First-principles data

formula; space group; system; experiment; functional; remark; result
Ba2TaZrO6; P4/mmm, no. 123; -; -; MACE-MPA-0 (machine-learned potential); -; "Hill-averaged shear modulus GH 77.25 GPa; Young's modulus (Voigt–Reuss–Hill average) 198.2 GPa; single-crystal elastic constant C11 283.5 GPa; single-crystal elastic constant C12 88.47 GPa; single-crystal elastic constant C13 87.05 GPa; single-crystal elastic constant C33 279.1 GPa"
ordered LiFeP0.5As0.5; P4mm, no. 99; -; -; SevenNet-0 (machine-learned potential); -; "Hill-averaged shear modulus GH 27.93 GPa; Young's modulus (Voigt–Reuss–Hill average) 72.34 GPa; single-crystal elastic constant C11 129.2 GPa; single-crystal elastic constant C12 24.25 GPa; single-crystal elastic constant C13 43.04 GPa; single-crystal elastic constant C33 66.82 GPa"
Sn3As4; P-43m, no. 215; -; -; DFT-PBE; -; "Hill-averaged shear modulus GH 20.41 GPa; Young's modulus (Voigt–Reuss–Hill average) 51.35 GPa; single-crystal elastic constant C11 54.60 GPa; single-crystal elastic constant C12 25.76 GPa; single-crystal elastic constant C44 25.76 GPa"
GaAl5P5Sb; Cm, no. 8; -; -; GFN1-xTB (tight binding); -; "Hill-averaged shear modulus GH 34.98 GPa; Young's modulus (Voigt–Reuss–Hill average) 90.04 GPa"
Mo2Ti2Si3Ge; Pm; -; -; PET-OMat-S (machine-learned potential); -; "Hill-averaged shear modulus GH 70.00 GPa; Young's modulus (Voigt–Reuss–Hill average) 181.8 GPa"
TiTaGe2; Pmm2, no. 25; -; -; MACE-MPA-0 (machine-learned potential); -; "Hill-averaged shear modulus GH 44.61 GPa; Young's modulus (Voigt–Reuss–Hill average) 121.7 GPa; isotropic Poisson ratio (VRH) 0.364; polycrystalline P-wave velocity 4.691 km s⁻¹; aggregate shear-wave velocity VS 2.169 km s⁻¹; ΘD (elastic) 286.4 K"
rock-salt SnTe; Fm-3m, no. 225; -; shear modulus 20.8 GPa (isotropic average of measured elastic constants), Young's modulus 51.2 GPa (ultrasonic pulse echo), C11 112.5 GPa (298 K), C12 2.1 GPa (298 K), C44 9.7 GPa (rock salt, 293 K), Poisson's ratio 0.267 (isotropic average of measured elastic constants); r²SCAN+SOC; -; "Hill-averaged shear modulus GH 29.92 GPa; Young's modulus (Voigt–Reuss–Hill average) 73.13 GPa; single-crystal elastic constant C11 124.3 GPa; single-crystal elastic constant C12 3.68 GPa; single-crystal elastic constant C44 17.93 GPa; isotropic Poisson ratio (VRH) 0.222"
ordered PbS0.5Se0.5; Imma, no. 74; -; -; MACE-MPA-0 (machine-learned potential); -; "Hill-averaged shear modulus GH 22.74 GPa; Young's modulus (Voigt–Reuss–Hill average) 58.64 GPa; frequency of the highest optical mode at Γ in the computed cell 191.1 1/cm; energy per atom referenced to the R-3m atomic arrangement 2.649 meV per atom"
PdNi7Ge7Si; Pm, no. 6; -; -; SevenNet-l3i5 (machine-learned potential); -; "Hill-averaged shear modulus GH 38.40 GPa; Young's modulus (Voigt–Reuss–Hill average) 105.6 GPa"
CuBSe2; P3m1, no. 156; -; -; PET-OMAD-S (machine-learned potential); -; "Hill-averaged shear modulus GH 23.63 GPa; Young's modulus (Voigt–Reuss–Hill average) 64.93 GPa; single-crystal elastic constant C11 99.78 GPa; single-crystal elastic constant C12 77.74 GPa; single-crystal elastic constant C13 58.05 GPa; single-crystal elastic constant C33 207.1 GPa"
BaCl2; Fm-3m, no. 225; on the lattice of SrCl2; -; DFT-PBEsol; -; "Hill-averaged shear modulus GH 14.72 GPa; Young's modulus (Voigt–Reuss–Hill average) 40.77 GPa; single-crystal elastic constant C11 84.52 GPa; single-crystal elastic constant C12 45.97 GPa; single-crystal elastic constant C44 12.28 GPa"
Fe2CoNi; I-4m2; -; -; PET-OMat-S (machine-learned potential); -; "Hill-averaged shear modulus GH 41.71 GPa; Young's modulus (Voigt–Reuss–Hill average) 115.3 GPa; single-crystal elastic constant C11 196.7 GPa; single-crystal elastic constant C12 188.3 GPa; single-crystal elastic constant C13 131.2 GPa; single-crystal elastic constant C33 188.7 GPa"
wurtzite GaAs; P63mc; -; "GaAs (F-43m): Young's modulus 119 GPa (single crystal); GaAs (phase not stated): shear modulus 46.6 GPa (isotropic average)"; DFT (LDA); -; "Hill-averaged shear modulus GH 45.36 GPa; Young's modulus (Voigt–Reuss–Hill average) 112.9 GPa; single-crystal elastic constant C11 140.3 GPa; single-crystal elastic constant C12 47.39 GPa; single-crystal elastic constant C13 30.83 GPa"
SnSi; Pmma; -; -; PET-OMAD-S (machine-learned potential); -; "Hill-averaged shear modulus GH 25.03 GPa; Young's modulus (Voigt–Reuss–Hill average) 65.69 GPa"
TaVSe5; Pmm2; -; -; PET-MAD-S 1.6 (machine-learned potential); -; "Hill-averaged shear modulus GH 4.93 GPa; Young's modulus (Voigt–Reuss–Hill average) 13.27 GPa; isotropic Poisson ratio (VRH) 0.345; polycrystalline P-wave velocity 2.116 km s⁻¹; aggregate shear-wave velocity VS 1.028 km s⁻¹; ΘD (elastic) 108.5 K"
PtGe3Se3Te; P4/mmm, no. 123; -; -; MACE-MPA-0 (machine-learned potential); -; "Hill-averaged shear modulus GH 34.19 GPa; Young's modulus (Voigt–Reuss–Hill average) 88.49 GPa; single-crystal elastic constant C11 176.1 GPa; single-crystal elastic constant C12 14.22 GPa; single-crystal elastic constant C13 20.73 GPa; single-crystal elastic constant C33 180.7 GPa"
ordered CoAl0.5Ga0.5; Fm-3m, no. 225; on the lattice of Co2MnGa; -; PET-OMat-S (machine-learned potential); -; "Hill-averaged shear modulus GH 85.79 GPa; Young's modulus (Voigt–Reuss–Hill average) 224.0 GPa; single-crystal elastic constant C11 251.0 GPa; single-crystal elastic constant C12 162.7 GPa; single-crystal elastic constant C44 133.6 GPa; isotropic Poisson ratio (VRH) 0.306"
TiSiC2; P63mc; -; -; PET-OMAD-S (machine-learned potential); -; "Hill-averaged shear modulus GH 77.42 GPa; Young's modulus (Voigt–Reuss–Hill average) 203.3 GPa; single-crystal elastic constant C11 320.0 GPa; single-crystal elastic constant C12 104.3 GPa; single-crystal elastic constant C13 122.7 GPa; single-crystal elastic constant C33 292.1 GPa"
SrMgSi; P4/nmm, no. 129; -; -; PET-OMAD-S (machine-learned potential); -; "Hill-averaged shear modulus GH 32.41 GPa; Young's modulus (Voigt–Reuss–Hill average) 77.51 GPa; single-crystal elastic constant C11 93.73 GPa; single-crystal elastic constant C12 10.76 GPa; single-crystal elastic constant C13 25.34 GPa; single-crystal elastic constant C33 72.17 GPa"
ordered K0.5Na0.5AlTe2; I422, no. 97; -; -; rev-vdW-DF2; -; "Hill-averaged shear modulus GH 13.96 GPa; Young's modulus (Voigt–Reuss–Hill average) 34.95 GPa; single-crystal elastic constant C11 33.83 GPa; single-crystal elastic constant C12 18.62 GPa; single-crystal elastic constant C13 10.34 GPa"
ZrSSe; P3m1, no. 156; -; -; PET-OMAD-S+D3(BJ) (machine-learned potential); -; "Hill-averaged shear modulus GH 32.19 GPa; Young's modulus (Voigt–Reuss–Hill average) 78.60 GPa; single-crystal elastic constant C11 123.1 GPa; single-crystal elastic constant C12 27.70 GPa; single-crystal elastic constant C13 18.10 GPa; single-crystal elastic constant C33 67.91 GPa"
MgO; Fm-3m; -; shear modulus 131 GPa (periclase, 298 K, isotropic aggregate (VRH)), Young's modulus 300 GPa (rock-salt), C11 286 GPa (periclase, single crystal, 298 K), C44 156.13 GPa (single crystal, 298 K); PW91; -; "Hill-averaged shear modulus GH 119.4 GPa; Young's modulus (Voigt–Reuss–Hill average) 278.6 GPa; single-crystal elastic constant C11 262.9 GPa; single-crystal elastic constant C44 141.4 GPa"
cubic SrHfO3; Pm-3m; -; "SrHfO3 (Pnma): Young's modulus 219.8 GPa (polycrystal); SrHfO3 (orthorhombic perovskite, Pnma): shear modulus 87.9 GPa (ceramic, 298 K, 91% dense, ultrasonic pulse-echo)"; LAK; -; "Hill-averaged shear modulus GH 107.3 GPa; Young's modulus (Voigt–Reuss–Hill average) 267.7 GPa; single-crystal elastic constant C11 361.2 GPa; single-crystal elastic constant C12 84.54 GPa; single-crystal elastic constant C44 90.42 GPa"
bcc Fe; Im-3m; -; shear modulus 80 GPa (average value for common material), Young's modulus 197 GPa (298 K), C11 233 GPa (α, single crystal), C12 140 GPa (α, 298 K), C44 116 GPa (α (ferrite), single crystal), Poisson's ratio 0.28 (welded); SevenNet-l3i5 (machine-learned potential); -; "Hill-averaged shear modulus GH 56.67 GPa; Young's modulus (Voigt–Reuss–Hill average) 143.7 GPa; single-crystal elastic constant C11 134.7 GPa; single-crystal elastic constant C12 87.27 GPa; single-crystal elastic constant C44 100.2 GPa; isotropic Poisson ratio (VRH) 0.268"
Y2CrMnO6; P-6m2, no. 187; -; -; MACE-MPA-0 (machine-learned potential); -; "Hill-averaged shear modulus GH 61.97 GPa; Young's modulus (Voigt–Reuss–Hill average) 164.2 GPa; single-crystal elastic constant C11 225.1 GPa; single-crystal elastic constant C12 115.7 GPa; single-crystal elastic constant C13 126.0 GPa; single-crystal elastic constant C33 217.3 GPa"
MnCr2O4; I41md, no. 109; -; -; rigid-ion Morse (force field); doubtful; "Hill-averaged shear modulus GH 59.56 GPa; Young's modulus (Voigt–Reuss–Hill average) 159.8 GPa; isotropic Poisson ratio (VRH) 0.341; polycrystalline P-wave velocity 7.171 km s⁻¹; aggregate shear-wave velocity VS 3.520 km s⁻¹; ΘD (elastic) 529.1 K"
Ru5Mo3; R32, no. 155; -; -; PET-OMat-S (machine-learned potential); -; "Hill-averaged shear modulus GH 52.38 GPa; Young's modulus (Voigt–Reuss–Hill average) 147.4 GPa; single-crystal elastic constant C11 351.2 GPa; single-crystal elastic constant C12 222.5 GPa; single-crystal elastic constant C13 224.4 GPa; single-crystal elastic constant C33 332.9 GPa"
Mo6PtAl; Pm-3, no. 200; -; -; SevenNet-0 (machine-learned potential); -; "Hill-averaged shear modulus GH 85.76 GPa; Young's modulus (Voigt–Reuss–Hill average) 231.4 GPa; single-crystal elastic constant C11 465.8 GPa; single-crystal elastic constant C12 151.2 GPa; single-crystal elastic constant C44 55.73 GPa; isotropic Poisson ratio (VRH) 0.349"
stishovite (SiO2); P42/mnm, no. 136; -; shear modulus 220 GPa (stishovite), Young's modulus 536.2 GPa (single crystal, Hill average of measured single-crystal constants), C11 453 GPa (stishovite (rutile structure), 298 K), C12 211 GPa (stishovite (rutile structure), 298 K), C13 203 GPa (stishovite (rutile structure), 298 K); BLYP; -; "Hill-averaged shear modulus GH 186.7 GPa; Young's modulus (Voigt–Reuss–Hill average) 447.4 GPa; single-crystal elastic constant C11 349.7 GPa; single-crystal elastic constant C12 153.7 GPa; single-crystal elastic constant C13 164.0 GPa"
RuNiCuAl3; P4mm, no. 99; -; -; PET-OMat-S (machine-learned potential); -; "Hill-averaged shear modulus GH 76.44 GPa; Young's modulus (Voigt–Reuss–Hill average) 196.3 GPa; single-crystal elastic constant C11 223.9 GPa; single-crystal elastic constant C12 117.5 GPa; single-crystal elastic constant C13 119.6 GPa; single-crystal elastic constant C33 205.2 GPa"
NbWGeSi3; Cm; -; -; MACE-MPA-0 (machine-learned potential); -; "Hill-averaged shear modulus GH 141.3 GPa; Young's modulus (Voigt–Reuss–Hill average) 345.4 GPa; isotropic Poisson ratio (VRH) 0.223; polycrystalline P-wave velocity 6.895 km s⁻¹; aggregate shear-wave velocity VS 4.119 km s⁻¹; ΘD (elastic) 557.7 K"
Al; Fm-3m; -; shear modulus 25 GPa (approximate), Young's modulus 70 GPa (bulk), C11 108.2 GPa (fcc, single crystal, 298 K), C12 62.2 GPa (fcc, single crystal, 298 K), C44 28 GPa (single crystal, 300 K); MACE-MPA-0 (machine-learned potential); -; "Hill-averaged shear modulus GH 27.57 GPa; Young's modulus (Voigt–Reuss–Hill average) 74.34 GPa; single-crystal elastic constant C11 115.0 GPa; single-crystal elastic constant C12 65.06 GPa; single-crystal elastic constant C44 29.43 GPa"